Computed values

We ran PBEsol on Mg₂SnSiP₄ (space group C2, #5) and found that its m_e* is 0.36 m₀. We ran PBE on HfZr2VN4 (space group Pmm2) (spins ferromagnetic) and found that its atomic volume is 11.4 Å³ per atom. We ran LDA on K₂NaScF₆ (space group P4/mmm, #123) (-0.8% biaxial strain parallel to (110)) (remark: doubtful) and found that its direction-averaged hole mass m_h (harmonic mean) is 8.890 m₀. We ran PBEsol on Cr₂MoO₉ (space group P4/mmm, #123) (at 10 GPa) and found that its lattice constant a is 3.618 Å, its unit-cell edge length c is 10.76 Å, its ρ_calc is 4.054 g/cm³, its mean nearest-neighbour (NN) spacing is 1.786 Å, its shortest Mo–neighbor distance in the first coordination shell is 1.809 Å and its longest Mo–neighbour distance in the first coordination sphere is 1.872 Å. We ran PBEsol on HfZrTi₂Si₄ (space group Pm, #6) and found that its atomic volume is 15.8 Å³ per atom. We ran PBE on θ-CuGa₂ (space group P4/mmm, #123) (-2.25% biaxial strain parallel to (001)) and found that its atomic volume is 15.6 Å³ per atom. Measurements on unstrained CuGa2 (P4/mmm) find a volume of 15.59 Å³/atom (diffraction). We ran PBEsol on SnGe₉Si₂ (space group P3m1, #156) and found that its lattice constant a is 4.021 Å, its unit-cell edge length c is 19.94 Å, its ρ_calc is 4.929 g/cm³, its mean nearest-neighbour (NN) spacing is 2.453 Å, its shortest Ge–neighbor distance in the first coordination shell is 2.421 Å and its longest Ge–neighbour distance in the first coordination sphere is 2.641 Å. We ran GW (G0W0@PBE) on boron nitride (space group P6̄m2, #187) (+1% biaxial strain parallel to (0001)) and found that its calculated VBM–CBM gap is 5.89 eV. In the lab, unstrained BN (P-6m2) shows an optical gap of 6.04 eV (deep-UV cryogenic micro-photoluminescence of the exciton). When MgV₂O₄ (space group Cmcm, #63) is calculated with SevenNet-l3i5 (machine-learned potential), the atomic volume is 10.2 Å³ per atom. Experiment gives MgV2O4 (Fd-3m) a volume of 10.66 Å³/atom (diffraction). We ran PBEsol on HgTe (space group I-4m2) and found that its density of states within about 0.2 eV of the Fermi energy is 0.392 states/eV per atom and its Fermi-surface average of v_F is 11.15 10⁵ m/s. We ran HSEsol on Mn2Ta2O7 (space group Fd-3m) (remark: not the ground state) and found that its largest atomic spin magnetic moment is 4.627 μ_B. We ran PBE on AgCd (space group P4/mmm, #123) and found that its atomic volume is 19.4 Å³ per atom. Experimentally, AgCd (Pm-3m) has a volume of 18.46 Å³/atom (diffraction).